{"compound": "MgSnO2", "space_group": "P21/m", "system": "(010) surface plane, film 5.3 angstroms in thickness", "method": "HSE06+D3(BJ)", "CBM depth below vacuum [eV]": 2.76}
{"compound": "cubic ruthenium diselenide", "system": "(001) surface plane, film 11.9 angstroms in thickness", "expt.": "bulk RuSe2 (Pa-3): band gap 0.9 eV", "method": "DFT-PBE", "calculated band gap Eg [eV]": 0.47}
{"compound": "MoW2O9", "space_group": "Cmmm", "method": "DFT-PBEsol", "remark": "doubtful: it includes the strain energy of another functional's geometry", "ΔH_mix relative to WO3 (P6/mmm) and MoO3 (P6/mmm) [meV atom⁻¹]": 0.988}
{"compound": "Mo3S4Te2", "system": "neutral missing sulfur atom (site 1 of 4) in a sheet, 27-atom supercell, referenced to the pure elements", "method": "SevenNet-l3i5 (machine-learned potential)", "E_f [eV]": 2.00}
{"compound": "1T-platinum(IV) selenide", "system": "sheet, 4-layer stack", "expt.": "PtSe2 (P-3m1): band gap 0.2 eV (film, 4 layers, 77 K, scanning tunnelling spectroscopy)", "method": "LDA (VWN)", "calculated band gap Eg [eV]": 0.00}
{"compound": "Ti3Mo3C2N4", "space_group": "P3m1", "method": "r2SCAN+rVV10", "density of states N(E) averaged over approximately EF ± 0.4 eV [states/eV per atom]": 0.400}
{"compound": "HfZrCN", "space_group": "R3m", "system": "tin incorporated on the zirconium sublattice, 1 in every 7 substituted", "method": "DFT-PBEsol", "substitution energy E_sub [eV]": 5.79}
{"compound": "SnGe2SeTe2", "space_group": "P3m1", "method": "DFT-PBEsol", "elastic tensor component C13 [GPa]": 28.89, "elastic tensor component C33 [GPa]": 56.00, "elastic tensor component C44 [GPa]": 40.06, "νH": 0.221, "speed of sound (longitudinal, polycrystalline) [km s⁻¹]": 3.690, "aggregate shear-wave velocity VS [km s⁻¹]": 2.210}
{"compound": "TaW", "space_group": "P2/m", "method": "DFT-PBE", "density of states N(E) averaged over approximately EF ± 0.2 eV [states/eV per atom]": 0.772}
{"compound": "germanium monophosphide", "system": "sheet", "method": "MACE-MPA-0+D3(BJ) (machine-learned potential)", "formation energy per atom [eV per atom]": 0.12}
{"compound": "Ca3MgF8", "space_group": "Pm-3m", "method": "DFT-PBEsol", "remark": "doubtful: the cell and its end members may not have kept one structure", "ΔH_mix relative to CaF2 (Fm-3m) and MgF2 (Fm-3m) [meV atom⁻¹]": 27.48}
{"compound": "titania", "space_group": "P63/mmc", "expt.": "TiO2 (P42/mnm): volume 10.38 Å³/atom (diffraction)", "method": "DFT-PBEsol", "volume per atom [A^3/atom]": 24.2}
{"compound": "GeBiSbTe4", "space_group": "R3m", "method": "DFT (LDA)", "formation energy per atom [eV per atom]": -0.13}
{"compound": "PtPdSi", "space_group": "I-4m2", "method": "DFT-PBE", "lowest q = 0 optical phonon frequency ν_opt (minus sign if imaginary) [cm-1]": 169.1}
{"compound": "HfZrN2", "space_group": "C2/m", "method": "r2SCAN+SOC", "remark": "doubtful: it includes the strain energy of another functional's geometry", "formation energy per atom [eV per atom]": -1.92}
{"compound": "B2 nickel monoaluminide", "system": "(110) surface plane, film 12.3 angstroms in thickness", "method": "DFT-PBEsol", "density of states N(E) averaged over approximately EF ± 0.2 eV [states/eV per atom]": 0.492}